DFT results

When Ba2SnO4 (I4/mmm) is measured, a = 4.146, c = 13.29 Å (powder X-ray diffraction). When Ba2SnO4 (I4/mmm) is measured, the density is 6.4 g/cm³ (nanostructure, experimental, nanocrystalline powder, hydrostatic in toluene). K2NiF4-type Ba<sub>2</sub>SnO<sub>4</sub> was studied in DFT (PBE), where its length of lattice vector a equals 4.210 Å, its lattice constant c equals 13.40 Å, its crystallographic density D<sub>x</sub> equals 6.395 g/cm^3, its mean nearest-neighbour distance equals 2.256 Å, its minimum distance from Sn to its nearest neighbors equals 2.085 Å and its longest center-to-vertex distance in the Sn coordination polyhedron equals 2.105 Å.
monoclinic Au<sub>2</sub>GeO<sub>2</sub> (C2/c) was studied in LAK, where its conduction-band effective mass equals 0.72 m_e.
M'-YTaO4 (P2/c) (-1.2% biaxial strain in the (001) plane) was studied in PET-MAD-S 1.6 (machine-learned potential), where its elastic strain energy equals 3.141 meV atom⁻¹ and its mean in-plane stress σ<sub>∥</sub> (positive = tensile) equals -3.501 GPa.
cubic Sc<sub>3</sub>TiN<sub>4</sub> (Pm-3m) was studied in WC, where its G<sub>VRH</sub> equals 184.2 GPa, its VRH-averaged elastic modulus E equals 437.2 GPa, its elastic tensor component C<sub>11</sub> equals 482.1 GPa, its elastic tensor component C<sub>12</sub> equals 107.6 GPa and its elastic tensor component C<sub>44</sub> equals 182.2 GPa.
Within PET-MAD-S 1.6 (machine-learned potential), wurtzite ZnO ((0001) plane strained biaxially by -1.5%) is found to have an elastic strain energy of 3.610 meV atom⁻¹ and a mean in-plane stress σ<sub>∥</sub> (positive = tensile) of -3.364 GPa.
monoclinic WGeSi<sub>2</sub>O<sub>8</sub> (Pm) was studied in PET-OMAD-S (machine-learned potential), where its K<sub>0</sub> equals 261 GPa.
Cu2AsCl (P-6m2) (at 2 GPa) was studied in PBE+D3(BJ), where its density of states within about 0.4 eV of the Fermi energy equals 0.274 states/eV per atom.
Within DFT-LDA, tetragonal MnFeAl<sub>2</sub>Sn<sub>2</sub> (P-4m2) ((001) plane strained biaxially by -1.2%) is found to have a density of states within about 0.2 eV of the Fermi energy of 0.776 states/eV per atom, a spin polarisation near the Fermi level of -58.26 % and a maximum local spin moment of 1.860 μ_B.